- InCuO₃ [R3m]: r2SCAN volume 11 Å³/atom
- C₁₈H₁₈N₂S₂ [Cc]: r2SCAN+rVV10 volume 10 Å³/atom
- Ag₂Ca₂F₇ [C2/m]: r2SCAN volume 19 Å³/atom
- Al₈Mn₄La [I4/mmm]: r2SCAN volume 16 Å³/atom
- La₄SrTe₅ [I4/mmm]: r2SCAN+rVV10 volume 34 Å³/atom
- Rb4BiH [Cmcm]: r2SCAN+rVV10 volume 39 Å³/atom
- SrAgIn3 [Cmcm]: r2SCAN volume 27 Å³/atom
- CaY2GeC [P4/mmm]: r2SCAN volume 23 Å³/atom
- PdIrY₂ [P4/mmm]: r2SCAN volume 21 Å³/atom
- NbMnO₄ [P2/c]: r2SCAN+U volume 11 Å³/atom
- SnMg₄Sb [P4/mmm]: r2SCAN volume 26 Å³/atom
- RhRu₂Sc₃ [P4/mmm]: r2SCAN volume 16 Å³/atom
- InAg₁₄Cu [Amm2]: r2SCAN volume 17 Å³/atom
- Ir₃PaBa₄O₁₂ [R-3m]: r2SCAN volume 15 Å³/atom
- CoC4N6 [Pnnm]: r2SCAN volume 14 Å³/atom; vs experimental value: volume 14.16 Å³/atom (123 K, diffraction)
- Ag₃Sm₂CsTe₅ [Cmcm]: r2SCAN+rVV10 volume 31 Å³/atom; vs experimental value: volume 31.54 Å³/atom (293 K, diffraction)
- In₆IrSb₂ [P-62m]: r2SCAN+rVV10 volume 24 Å³/atom
- Gd5Ir2 [C2/c]: r2SCAN volume 27 Å³/atom
- CdNaKO₂ [C2/c]: r2SCAN volume 17 Å³/atom
- Pt2SnSb3 [Pm]: r2SCAN volume 24 Å³/atom
- NaUO2Br2 [Amm2]: r2SCAN+U volume 26 Å³/atom
- Au₆Co₃La₁₄ [P3m1]: r2SCAN volume 30 Å³/atom
- Cu₃Er₂CsS₅ [Cmcm]: r2SCAN volume 21 Å³/atom; vs experimental value: volume 21.11 Å³/atom (diffraction)
- In₂CuF₈ [C2/m]: r2SCAN+U volume 13 Å³/atom
- Ni₂SrBa [Amm2]: r2SCAN volume 28 Å³/atom
- Ga₂ZnBa₂ [Immm]: r2SCAN volume 31 Å³/atom
- BaThBr6 [Pmma]: r2SCAN+rVV10 volume 31 Å³/atom
- BiNiMg₄ [C2/c]: r2SCAN volume 22 Å³/atom
- Al₄ZnPd [I4₁/amd]: r2SCAN volume 17 Å³/atom
- C₂₀H₃₀Br₂Th [Fmm2]: r2SCAN+rVV10 volume 10 Å³/atom
- Zn₇W [Fm-3m]: r2SCAN volume 14 Å³/atom
- NiRb₂IO₆ [C2/m]: r2SCAN volume 17 Å³/atom